Simulation summary

According to PBE0-D3(BJ)//ωB97X-D3(BJ), the product complex of the gas-phase abstraction MoOCl3 + H → MoOCl2 + HCl (triplet) (remark: not checked against measurements) has an enthalpy at 298 K relative to the separated reactants of -118.2 kJ/mol.
According to rev-vdW-DF2, atomic Br overlayer on the Si-terminated (112) plane of MoSi2 with tetragonal crystal structure (1.24 nm² cell) (remark: the surface itself rearranges) has a work function (6.5 per nm²) of 5.46 eV, a mean Bader charge per adsorbate (6.5 per nm²) of -0.58 e, a work function (8.1 per nm²) of 5.26 eV, a mean Bader charge per adsorbate (8.1 per nm²) of -0.56 e, a work function (9.7 per nm²) of 5.40 eV and a mean Bader charge per adsorbate (9.7 per nm²) of -0.55 e.
According to r2SCAN+rVV10, Mg-doped tetragonal (P42/nmc) ZrO2 with Mg on 6.25% of cation sites and compensating vacancies on 3.12% of O sites (clamped to the polar phase's (001) plane at +2% biaxial strain, in its own lowest orientation, one quasi-random Zr30Mg2O62 cell) (remark: the tetragonal cell is distorted, and is tetragonal only on average; the cell is held, and may deform if free) has a mean Born effective charge of Mg of 2.25 e, a mean Born effective charge of Zr of 5.30 e and a mean Born effective charge of O of -2.64 e.
At the transition-state theory on rev-vdW-DF2//r2SCAN+rVV10 level, the reaction Ru(tmm)(CO)3 → C7H5O3Ru* + H* (by C-H scission; Ru(tmm)(CO)3 = tricarbonyl(trimethylenemethane)ruthenium) at a full inhibitor layer of ethanol (bound by EtOH → C2H5O* + ½ H2; 4.2 per nm²), less one molecule per cell, on bare Pt(111) (1.67 nm² cell, gas at 10 Pa) (remark: not checked against measurements; with estimated vibrations) shows a Arrhenius activation energy of the reaction from the adsorbed state (250 °C) of 1.17 eV, a log10 of the rate constant of the reaction from the adsorbed state in s⁻¹ (250 °C) of 0.5, a log10 of the reverse rate constant in s⁻¹ (250 °C) of 7.7 and a log10 of the reaction probability per collision (250 °C) of -12.7.
According to PBEsol ΔSCF on r2SCAN+rVV10 geometries, a surface Mo atom (bonded to 10 Mo, and to F and S of the adsorbate; level with the adsorbate-free surface's top heavy atom; one of 3 alike) beside reacted SF6 (split into S (on Mo) and 6 × F (on Mo)) on pristine Mo(110) (coverage 0.89 per nm²) (remark: its lab check passed, but had no case like this; other products may be lower) has a core-level Mo 3d5/2 binding energy (from the Fermi level, calibrated to one measured line) of 227.92 eV and a core-level Mo 3d5/2 binding-energy shift (relative to the substrate's own line) of 0.03 eV.
According to HSE06, a Si atom (bonded to 1 O at 1.60 Å, 1 N at 1.76 Å and 2 C at 1.84 to 1.88 Å; 1.8 Å from the defect's centre; 0.8 Å into the 4H-SiC from the interface) at a C dangling bond (backed by three Si) (charge 0; spin moment 1 μB; 0.8 Å into the 4H-SiC from the interface) in a stack of SiO2/4H-SiC(11-20) system with nitrogen incorporation (remark: one small model of the interface) has an intrinsic-atomic-orbital (IAO) charge of Si (ground state) of 1.39 e.
At the HSE06 level, Lu3BC3 (Cmcm) (r2SCAN structure, axes a < b < c) shows a product ρλ of resistivity and mean free path (constant mean free path, along a) of 77.6 ×10⁻¹⁶ Ω m², a product ρλ of resistivity and mean free path (constant mean free path, along b) of 81.1 ×10⁻¹⁶ Ω m², a product ρλ of resistivity and mean free path (constant mean free path, along c) of 91.0 ×10⁻¹⁶ Ω m² and a product ρλ of resistivity and mean free path (constant mean free path, from the conductivity's mean over directions) of 82.8 ×10⁻¹⁶ Ω m².
According to ωB97M-V//ωB97X-D3(BJ), the gas-phase dissociative electron attachment e⁻ + NbMe → Nb⁻ + CH3 (remark: not checked against measurements; an atom's spin-orbit lowering may be too small) has a thermochemical threshold energy at 0 K of 1.82 eV.
At the r2SCAN-D4//PBE0-D3(BJ) level, the gas-phase reaction Ga(NEt2)3 → Ga(NHEt)(NEt2)2 + C2H4 (remark: not checked against measurements) shows a reaction enthalpy at 298 K of 80.0 kJ/mol.
At the PBEsol level, SnCuLi2 (F-43m) shows a lattice constant a of 6.211 Å. In the lab, SnCuLi2 (F-43m) shows a = 6.279 Å (powder X-ray diffraction).
According to ωB97X-D3(BJ), gaseous Ir(Me-amd)(CO)2 (Me-amd: N,N'-dimethylacetamidinate) has a dipole moment of 4.90 D.
At the r2SCAN+rVV10 level, the reaction SiH2* → SiH* + H* (decomposition of an adsorbed fragment; the group's H moves to a surface Si atom that is bonded to its site) bridging neighbouring atoms of two dimers in one row (Si and Si) on otherwise clean Si(001)-2×1 with its in-plane lattice constant strained by +3.0% (2.51 nm² cell) (remark: a bare dimer is flat rather than buckled in some state; a state with two lone dangling bonds may have a lower, spin-polarized form; on this stretched face a flat dimer may be lower; the reference surface isn't in its lowest form) shows a zero-point correction to the reaction energy of -0.03 eV.
According to transition-state theory on rev-vdW-DF2//r2SCAN+rVV10, the reaction SiMe3(NMe2) → SiC4H12N* + CH3* (SiMe3(NMe2) = (dimethylamino)trimethylsilane) on pristine amorphous Al2O3 (1.11 nm² cell, gas at 10 Pa) (remark: this method missed its lab check on sticking probabilities; one patch of a glass that a learned potential made; with estimated vibrations) has a Arrhenius activation energy of the reaction from the adsorbed state (250 °C) of 0.98 eV, a log10 of the rate constant of the reaction from the adsorbed state in s⁻¹ (250 °C) of 2.6, a log10 of the reverse rate constant in s⁻¹ (250 °C) of -3.9 and a log10 of the reaction probability per collision (250 °C) of -0.9.
According to r2SCAN, amorphous In-Ga-O (In:Ga = 1:5) containing one interstitial N2 molecule (charge 0, as an N2 molecule, with N bonded to no metal, and N bonded to no metal) (remark: a learned potential made the glass) has a N-N bond length of 1.097 Å, a highest harmonic wavenumber of the defect's atoms, with the host held of 2348 cm-1 and a mean Bader charge of that N of -0.07 e.
At the B3LYP-D4/C-PCM level, the second transition state in the aqueous cleavage of the Si-N bond of Si(OH)3-NHSiF3 (a cluster model of silicon nitride) by H3PO4 (3 further explicit waters, etchant at 1 mol/L, associative path; at this point: H transfer) shows a Si-N distance (bond to the leaving group) of 1.739 Å and a magnitude of the imaginary frequency of 568 cm-1.
According to DD-PBE0, one F atom replacing one O atom in amorphous In-Ga-Zn oxide (In:Ga:Zn atomic ratio 4:1:1) (at an O site originally bonded to Ga at 1.98 Å, Zn at 2.05 Å, In at 2.11 Å, In at 2.21 Å, Fermi level at the conduction band minimum, against ½F2 and ½O2) (remark: a learned potential made the glass; not checked against measurements; one site in one model; may include the glass's own relaxation) has a formation energy (charge +1) of -0.77 eV and a formation energy (charge -1) of 0.18 eV.
At the r2SCAN+rVV10 level, SiH2(NHtBu)2 adsorbed on Ru(0001), with a full layer of H in fcc hollows (coverage 0.63 per nm², intact) (remark: at best metastable, as a reacted form is lower in r2SCAN+rVV10) shows a deformation energy of the surface of 1.75 eV, a deformation energy of the adsorbate of 1.57 eV, an interaction energy of the deformed adsorbate and surface of -4.25 eV and a nonlocal dispersion term of the adsorption energy of -0.89 eV.
At the r2SCAN level, a-In-Ga-Zn-O (In:Ga:Zn = 10:1:1) containing an O_i defect (charge -1, with O bonded to Ga at 1.97 Å, In at 2.14 Å, In at 2.20 Å, In at 2.20 Å) (remark: a learned potential made the glass) shows a Bader charge of that O of -1.31 e.
According to rev-vdW-DF2//r2SCAN+rVV10, the reaction SiH3(NiPr2) → SiH2(NiPr2)* + H* (SiH3(NiPr2) = (diisopropylamino)silane) at a full inhibitor layer of aniline (bound by aniline → C6H6N* + ½ H2; 5.4 per nm²), less one molecule per cell, on bare Cu(111) (1.48 nm² cell) (remark: not checked against measurements) has a reaction energy (from the separated reactants to the adsorbed products) of 1.72 eV.
At the r2SCAN+rVV10+SOC level, an adatom of Mg on free-standing monolayer h-BN (remark: the conduction band edge is a weakly bound state; such values missed their lab check) shows a transition level below conduction band (+1/0) of 4.33 eV.
At the r2SCAN level, a sodium interstitial in cubic Sc2O3 (remark: this charge state isn't settled) shows a Bader charge of the Na atom (defect charge -1) of 0.82 e.
At the r2SCAN+SOC + Boltzmann transport with a constant mean free path level, Sr3Li2 (P42/mnm) (r2SCAN structure) (remark: not checked against measurements; the structure isn't fully relaxed) shows a transverse orbital magnetoresistance Δρ/ρ (averaged over three axes, with field times mean free path at 100 T nm) of 9.7 %, a transverse orbital magnetoresistance Δρ/ρ (averaged over three axes, with field times mean free path at 1000 T nm) of 150 %, a longitudinal orbital magnetoresistance Δρ/ρ (averaged over three axes, with field times mean free path at 100 T nm) of 5.4 % and a longitudinal orbital magnetoresistance Δρ/ρ (averaged over three axes, with field times mean free path at 1000 T nm) of 46 %.
According to B2GP-PLYP-D3(BJ)//ωB97X-D3(BJ), the gas-phase dissociation ZnCl2(NMe3) → ZnCl2 + NMe3 (remark: not checked against measurements) has a bond dissociation energy at 0 K of 1.14 eV.
At the r2SCAN+rVV10//rev-vdW-DF2 level, the reaction CCHCHCC* → CHCHC* + C2* on Al/Sc-terminated Al3Sc(111) (remark: the same calculation in rev-vdW-DF2 missed its lab check; the surface itself rearranges) shows an activation barrier from the adsorbed reactant of 1.05 eV.